First-principles data

Calculations on Rb2AgBiCl6 (Fm-3m) with r2SCAN+rVV10 yield a net spin moment of 0.00 μB per atom.

Calculations on PbPtTe (Pca21) with r2SCAN+rVV10 yield a bulk elastic modulus of 99 GPa.

Calculations on TlAgOF2 (Cmcm) with HSE06 yield a computed smallest direct band-gap energy Eg,dir of 0.80 eV.

With r²SCAN, we obtain for Ca2Y2Fe3O9 (P1) a V/N of 12.1 A^3/atom.

Calculations on NaLaTe4 (P4/nbm) with HSE06 yield a computed smallest direct band-gap energy Eg,dir of 1.71 eV.

With HSE06, we obtain for La2Al3I12Br3 (R32) a computed smallest direct band-gap energy Eg,dir of 4.28 eV.

Calculations on CsTaS3 (Cmc21) with r2SCAN+rVV10 yield an energy released on O2 uptake of 5.64 eV per molecule and a first-step O2 uptake by mass of 4.2 %.

With r2SCAN+U fit to orders, Monte Carlo, we obtain for Fe2OF4 (I4/mmm) a T_N (fit to magnetic configurations) of 515 K.

Calculations on K2NiO3 (Cmcm) with r2SCAN+U yield a computed band-gap energy of 0.75 eV.

Calculations on Li4Ni9Si3 (R32) with r²SCAN yield a heat of formation of -0.25 eV/atom.

In experiments on TlS (I4/mcm), the volume is 25.76 Å³/atom (diffraction). Calculations on TlS (Pnma) with r²SCAN yield a V/N of 29.9 A^3/atom.

Calculations on Ta3Mo2C2N3 (Amm2) with r2SCAN+rVV10 yield a net spin moment of 0.00 μB per atom.